Computed values

With DFT-r2SCAN, we obtain for In2B2As3P (Fmm2) a volume per atom of 19.7 Å³/atom.
With MACE-MPA-0 (machine-learned potential), we obtain for ZrNi2Si2 (I4/mmm) ((100) in-plane biaxial strain of +2%) a volume per atom of 14.1 Å³/atom. Experimentally, unstrained ZrNi2Si2 (I4/mmm) has a volume of 13.61 Å³/atom (diffraction).
With DFT-r2SCAN, we obtain for FePt2Ga (I4/mmm) (ε_[001] = +1%, uniaxial) a calculated band gap of 0.00 eV.
With GLLB-SC, we obtain for TlGaF6 (R-3) ((0001) in-plane biaxial strain of -1.5%) (remark: doubtful) a hole eff. mass (directional harmonic avg.) of 2.567 m_0.
With HSEsol, we obtain for Cs2MnI6 (Fm-3m) a total magnetic moment per atom of 0.33 μB/atom.
With DFT-PBEsol, we obtain for Cr4BC (I422) (+0.8% biaxial strain in the (001) plane) a volume per atom of 9.0 Å³/atom.
Calculations on Ta2TiMo9 (Immm) with DFT-r2SCAN yield a volume per atom of 16.0 Å³/atom.
With DFT-r2SCAN, we obtain for Nb5Se4 (I4/m) ((110) in-plane biaxial strain of +2%) a c of 3.518 Å, a calculated density of 7.417 g/cm^3, a mean NN distance of 2.650 Å, a minimum distance from Se to its nearest neighbors of 2.627 Å, a longest Se–X distance (X = first-shell neighbor) of 2.894 Å and an out-of-plane strain normal to (110) of -1.515 %. Experimentally, unstrained Nb5Se4 (Ti5Te4 type, I4/m) has a = 9.871, c = 3.453 Å.